First-principles data

Ti$_{3}$La$_{4}$O$_{12}$ (space group R$\bar{3}$), hafnium substitutional on titanium ($\mathrm{Hf_{Ti}}$) (site 2 of 2), substituted fraction x = 1/6 by HSE => calculated widest gap near the Fermi level 4.592 eV, calculated gap between filled and empty levels 4.592 eV [expt.: Ti3La4O12 (R-3): optical gap = 3.9 eV (at an unstated temperature, from a diffuse-reflectance Tauc plot, on a powder)]
Al$_{3}$AgAs$_{2}$Se$_{2}$ (space group P$\bar{4}$m2), tin substitutional on arsenic ($\mathrm{Sn_{As}}$), substituted fraction x = 1/8 by HSE => calculated widest gap near the Fermi level 0.712 eV, calculated gap between filled and empty levels 0.000 eV, largest spin moment on one atom 0.270 μB